Calculations on Hf3Zn2CoGa3 [#174] with PET-OMat-S (machine-learned potential) yield a shear modulus (Hill average) of 34.31 GPa, a Young's modulus (Hill average) of 93.55 GPa, a highest zone-centre vibration of the computed cell of 230.3 cm⁻¹, a Poisson's ratio (Hill average) of 0.364, a longitudinal speed of sound in a polycrystal of 3.929 km/s and a transverse speed of sound in a polycrystal of 1.819 km/s.

With HSEsol, we obtain for ordered Sn0.75Ge0.25O2 [#71] a calculated widest gap near the Fermi level of 2.216 eV and a calculated gap between filled and empty levels of 2.216 eV.

With SevenNet-0 (machine-learned potential), we obtain for ordered Hf0.5Zr0.5N [#164] a formation energy of -1.75 eV per atom.

Calculations on YInP2(11-20) [#166] (8.0 Å thick film) with PBE yield an ionization energy of 4.22 eV.

With PBEsol, we obtain for the (110) surface of rock-salt ZrN [Fm-3m] (4.8 Å film) a density of states within about 0.2 eV of the Fermi level of 0.593 states/eV per atom.

Calculations on Al3SbP2 [#9] with r2SCAN yield a lattice constant a of 6.974 Å, a lattice constant b of 12.10 Å and a lattice constant c of 6.960 Å.

With HSE06@PBE, we obtain for a two-dimensional structure of BiSbSeTe2 [#11] (thickness of 3 layers) a calculated smallest direct gap of 0.712 eV.

Calculations on Ag substituting for Mg in antifluorite Mg2Ge [Fm-3m] (1 in 32) with WC (remark: doubtful: it includes the strain energy of another functional's geometry) yield a substitution energy of 0.75 eV.

Measurements on Ag (Fm-3m) find a bulk modulus of 101.2 GPa (single crystal, from literature single-crystal elastic constants). With SevenNet-l3i5 (machine-learned potential), we obtain for Ag [Fm-3m] a bulk modulus of 93 GPa.

Calculations on P incorporated on the Te sublattice (next to 2 Bi and 1 Sb) in Sc2BiSbSe4Te2 [#1] (substituted fraction x = 1/6) with r2SCAN (remark: doubtful: it includes the strain energy of another functional's geometry) yield a substitution energy of 0.89 eV.

With WC, we obtain for ordered MgS0.5Se0.5(11-20) [#166] (9.4 Å thick film) a calculated band gap of 1.10 eV.

With r2SCAN, we obtain for Ge3C [#12] a lattice constant a of 7.319 Å, a lattice constant b of 7.342 Å, a lattice constant c of 6.138 Å and a β of the conventional cell of 125.4 °.

Calculations on the (11-20) surface of Cd2SSe [R3m] (4.2 Å film) with PBEsol yield an ionization energy of 5.83 eV.

Calculations on the (010) surface of TiGeO4 [Cmmm] (9.8 Å film) with r2SCAN yield an ionization energy of 7.78 eV.

With PBE, we obtain for a neutral Si monovacancy in Zn2SiO4 phase II (28-atom supercell, referenced to the pure elements) (remark: doubtful: it includes the strain energy of another functional's geometry) a formation energy of 13.53 eV.

With PBE, we obtain for D03 Mg3Pr (remark: not the ground state; doubtful) a density of states within about 0.4 eV of the Fermi level of 2.497 states/eV per atom and a spin polarisation near the Fermi level of 78.54 %.